A neutral Ni interstitial in CsNiC2N2Cl (I4/mmm) (28-atom cell) was studied in r²SCAN, where its theoretical largest energy gap near the Fermi level equals 0.415 eV and its theoretical gap between the highest occupied and lowest unoccupied levels equals 0.415 eV. Measurements on undoped In4Ba5S7Te4 (Imm2) find a band gap of 2.13 eV (optical absorption edge). Within SG4, a Sr-for-Ba substitution (Sr_{Ba}) (site 1 of 3) in In₄Ba₅S₇Te₄ (No. 44) (with 20% strontium) is found to have a theoretical largest energy gap near the Fermi level of 1.237 eV and a theoretical gap between the highest occupied and lowest unoccupied levels of 1.237 eV. Within HSE06, a neutral S vacancy defect (Vac_{S}) (site 3 of 7) in HgCd₇S₇Se (No. 160) (48 atoms/cell) is found to have a theoretical largest energy gap near the Fermi level of 1.322 eV and a theoretical gap between the highest occupied and lowest unoccupied levels of 1.322 eV. Within HSE06+D3(BJ), a neutral Sn vacancy defect (Vac_{Sn}) (next to 5 S and 1 Se) in Pt₂Sn₂S₅Se₃ (No. 6) (24 atoms/cell) is found to have a theoretical largest energy gap near the Fermi level of 0.590 eV and a theoretical gap between the highest occupied and lowest unoccupied levels of 0.286 eV.